DFT results

| compound | space group | functional | result | observed |
|---|---|---|---|---|
| ZnSiSe$_{3}$ | R3c, rhombohedral | MACE-MPA-0 (machine-learned potential) | atomic volume 21.3 Å^3/atom | - |
| TlAlF$_{4}$ (thallium aluminum fluoride) | I4/mcm, tetragonal | GGA-PBEsol | unit cell dimension a 5.068 Å | a = 5.142, c = 12.807 Å (diffraction) |